{"compound": "wurtzite cuprous chloride", "method": "DFT-PBE", "GH [GPa]": 10.59, "isotropic Young's modulus in the Voigt–Reuss–Hill (VRH) scheme [GPa]": 29.60, "c11 [GPa]": 60.26, "c12 [GPa]": 42.03, "c13 [GPa]": 38.61, "experiment": "CuCl (F-43m): Young's modulus = 24.8 GPa; CuCl (zincblende, F-43m): shear modulus = 8.78 GPa (Hill average from single-crystal stiffnesses, ultrasonic pulse)"}
{"compound": "indium(III) fluoride (InF3)", "space_group": "Pm-3m", "system": "-3.6% (001) biaxial strain", "method": "GW (G₀W₀@PBE)", "calculated energy band gap [eV]": 8.06, "experiment": "unstrained InF3 (R-3c): band gap = 8.2 eV"}
{"compound": "beta-InGaO3", "method": "DFT (LDA)", "electron band mass [mₑ]": 0.19}
{"compound": "tetragonal AGS", "system": "+2% (001) biaxial strain", "method": "PET-OMAD-S (machine-learned potential)", "cell volume per atom [Å³ per atom]": 21.1, "experiment": "unstrained AgGaS2 (I-42d): volume = 21.15 Å³/atom (diffraction)"}
{"compound": "hafnium germanate (HfGeO4)", "space_group": "Pmmn", "method": "GW (G₀W₀@PBE)", "calculated smallest direct gap [eV]": 2.484}
{"compound": "LiHS", "space_group": "Pmc21", "method": "PBE+D3(BJ)", "reciprocal of the direction-averaged inverse hole effective mass [mₑ]": 0.936}
{"compound": "Bi2Br2ClI3", "system": "2D sheet", "method": "DFT-PBE", "E_f [eV per atom]": -0.78}
{"compound": "Li3VTe3S", "space_group": "R3m", "method": "DFT-PBE", "lowest Γ-point phonon frequency excluding acoustic modes (imaginary reported as negative) [cm^-1]": 26.76}
{"compound": "fluorite-type lead difluoride", "system": "starting from the CaF2 prototype", "method": "DFT-PBEsol", "remark": "doubtful", "static relative permittivity": 26.7, "experiment": "static permittivity = 29.3 (cubic)"}
{"compound": "TaW2MoSe8", "space_group": "Pmm2", "system": "+1% (010) biaxial strain", "method": "PBE+D3(BJ)", "lattice constant a [Å]": 3.351, "b-axis lattice constant [Å]": 12.61, "lattice parameter c [Å]": 5.810, "calculated density [g/cc]": 8.632, "mean NN distance [Å]": 2.548, "min. Se–1NN distance [Å]": 2.542}
{"compound": "ordered Ta0.5Nb0.5N", "space_group": "P-6", "method": "DFT-PBE", "remark": "doubtful: it includes the strain energy of another functional's geometry", "E_f [eV per atom]": -1.36}
{"compound": "KBO2", "space_group": "Fd-3m", "method": "PET-OMat-S (machine-learned potential)", "remark": "without LO-TO splitting", "highest-frequency Γ mode without LO–TO splitting [cm^-1]": 1028}
{"compound": "Ge3Hf3N8", "space_group": "Pm", "method": "PBE0@PBE", "calculated energy band gap [eV]": 3.66}
{"compound": "GaAl3As4", "space_group": "P-3m1", "system": "-3.6% biaxial strain in the (11-20) plane", "method": "GFN1-xTB (tight binding)", "remark": "doubtful: it relaxed to a cell whose proportions differ from the given one's by over 8%", "E_strain [meV/atom]": 16.25, "average of the two in-plane principal stresses (tension taken as positive) [GPa]": -3.716}
{"compound": "beta-GaSe", "space_group": "P63/mmc", "method": "PBE+D3(BJ)", "cell volume per atom [Å³ per atom]": 24.5, "experiment": "volume = 24.13 Å³/atom (diffraction)"}
{"compound": "CsCl-type ruthenium monosilicide", "system": "+1.5% (110) biaxial strain", "method": "PW91", "cell volume per atom [Å³ per atom]": 12.9}
{"compound": "YInN2", "space_group": "R-3m", "system": "P = 3 GPa", "method": "AM05", "calculated smallest direct gap [eV]": 2.082}
{"compound": "AlBNAs", "space_group": "R3m", "system": "at 2 GPa", "method": "revTPSS", "DOS within ~0.2 eV of EF [states/eV per atom]": 0.146}
{"compound": "Co2Pd", "space_group": "Cmcm", "system": "spins ferromagnetic", "method": "DFT-PBE", "net spin moment [μ_B/atom]": 1.27}
{"compound": "Ti5Al2C3 MAX phase", "system": "+1.5% (0001) biaxial strain", "method": "DFT (r2SCAN)", "cell volume per atom [Å³ per atom]": 13.5}
{"compound": "LaB5C", "space_group": "P4mm", "method": "MACE-MPA-0 (machine-learned potential)", "GH [GPa]": 109.6, "isotropic Young's modulus in the Voigt–Reuss–Hill (VRH) scheme [GPa]": 280.7, "c11 [GPa]": 441.6, "c12 [GPa]": 102.9, "c13 [GPa]": 88.65, "c33 [GPa]": 477.6}
{"compound": "Hf3Al3C5", "space_group": "P63/mmc", "system": "-1% (10-10) biaxial strain", "method": "SevenNet-l3i5 (machine-learned potential)", "E_strain [meV/atom]": 3.014, "average of the two in-plane principal stresses (tension taken as positive) [GPa]": -4.095}
{"compound": "Ir2CoNi5Si8", "space_group": "Pm", "system": "+2% uniaxial strain along [010]", "method": "DFT (r2SCAN)", "DOS within ~0.4 eV of EF [states/eV per atom]": 0.280, "E_strain [meV/atom]": 1.839, "longitudinal stress in uniaxial tension (+) or compression (−) [GPa]": 1.916}
{"compound": "corundum-type gallia", "system": "uniaxial strain ε = -1% along [0001]", "method": "DFT (LDA)", "electron band mass [mₑ]": 0.24, "experiment": "Ga2O3 (alpha (corundum, rhombohedral), R-3c): electron mass = 0.297 m_e (film, in the basal plane, infrared ellipsometry)"}